Calculated properties

[HSE06] BaAg2SnS4 in No. 121: magnetization M = 0.00 μB per atom
[PBE0] Ca7PdF16 in R-3m: E_form = -3.74 eV/atom
[r2SCAN] In3PTe3 in Cm: magnetization M = 0.00 μB per atom
[r2SCAN] YAu3 in No. 59: E_form = -0.76 eV/atom
[r2SCAN+rVV10] (312)-oriented Cu2CdIn2Se5 surface in No. 8: surface energy per unit area = 0.53 J m-2
[r2SCAN] Ba5Ag6 in Cmmm: magnetization M = 0.00 μB per atom
[r2SCAN+U] Ni8CrRh15O32 in No. 8 (remark: the magnetic order is undecided): magnetization M = 0.02 μB per atom
[r2SCAN+U] (110)-oriented α-MnMoO4 surface in No. 12, on: cation: CO adsorption energy at a metal or metalloid cation site = -0.27 eV, H2O adsorption energy at a metal or metalloid cation site = -0.59 eV, adsorption energy difference (CO minus H2O) at a metal or metalloid cation site = 0.32 eV
[HSEsol] CaMg7Cd16Se16S8 in No. 6: E_form = -1.00 eV/atom
[PBEsol] Hf3Cu4Si2 in No. 189: E_form = -0.54 eV/atom
[r2SCAN] Nb3W2Mo4 in No. 139, slab: large (remark: +3.37 eV on another face): E_ads(C) − E_ads(O) (r2SCAN) = 2.78 eV
[an optimally tuned hybrid (PBE-based)] monoclinic Cu2GeS3 in Cc: tuned fraction of short-range exact exchange = 23.7 %, mean-square spread of the Wannier orbital chosen for optimal tuning = 3.31 Å²
[r2SCAN] HfPd in No. 63: Wulff shape elongation = 1.01, flatness of the Wulff construction = 1.12, area fraction of the dominant facet family in the Wulff shape = 43 %, Wulff-shape surface energy Σγ_hkl A_hkl/ΣA_hkl = 1.81 J m-2, E_form (5 nm NP) = -0.419 eV/atom, equilibrium crystal shape (ECS) sphericity Ψ = 0.94
[r2SCAN] (011)-oriented HfTaSi surface in No. 69: work function Φ = 3.77 eV
[r2SCAN+rVV10] Ca2HfO4 in No. 61: Wulff-shape surface energy Σγ_hkl A_hkl/ΣA_hkl = 1.342 J m-2, area fraction of the dominant facet family in the Wulff shape = 28 %, flatness of the Wulff construction = 1.04, Wulff shape elongation = 1.08, equilibrium crystal shape (ECS) sphericity Ψ = 0.91, E_form (5 nm NP) = -3.393 eV/atom
[r2SCAN] zinc-blende MgS: ρ_calc = 2.06 g/cc, cohesive energy (E_coh) = 3.98 eV/atom [experimental value: MgS (Fm-3m): density 2.68 g/cm³ (pycnometry), cohesive energy 4.04 eV per atom (with the zero-point energy taken out)]
[r2SCAN+rVV10] (213)-oriented TaMo2 surface in No. 139: work function Φ = 4.07 eV
[r2SCAN] hexagonal Mn5Si3 in No. 193: atomic volume = 12.7 Å³/atom [experimental value: volume 12.38 Å³/atom (diffraction)]
[harmonic phonons (r2SCAN+U, with PBEsol+U's Born charges)] Li3FeO3 in No. 62: lowest optical phonon frequency at Γ from r2SCAN+U (negative if imaginary) = 111 1/cm, r2SCAN+U wavenumber of the highest optical mode at Γ excluding the non-analytical term = 739 1/cm, minimum phonon frequency over cell-doubling q-points calculated with r2SCAN+U (negative values indicate imaginary modes) = 81 1/cm, largest imaginary phonon frequency (r2SCAN+U, reported as negative, 0 if none) = 0 1/cm, maximum phonon frequency (r2SCAN+U) = 762 1/cm, mean phonon wavenumber at the r²SCAN+U level = 394 1/cm
[r2SCAN] LaNi2Ge3 in I4/mmm: atomic volume = 17.6 Å³/atom
[r2SCAN+rVV10] (103)-oriented KAu2Zn2 surface in No. 139: work function Φ = 3.44 eV
[r2SCAN+rVV10] Ag3InGa2Se6 in I-4, (110) surface: CBM depth below vacuum (semi-local functional) = 4.89 eV, IE (semilocal DFT) = 5.65 eV
[r2SCAN+rVV10] KGaTe2 in I4/mcm: ρ_calc = 4.80 g/cc, decomposition energy (negative if stable) = -54 meV atom⁻¹, cohesive energy (E_coh) = 3.08 eV/atom
[a hydrogen-like model (on r2SCAN+rVV10's band mass)] In4As3P in No. 25, Ge_In (remark: a hydrogen-like estimate): donor ionisation energy EC − ED calculated with HSE06 = 0.00 eV, HSE06 energy separation between the deepest defect level and the nearest band edge = 0.00 eV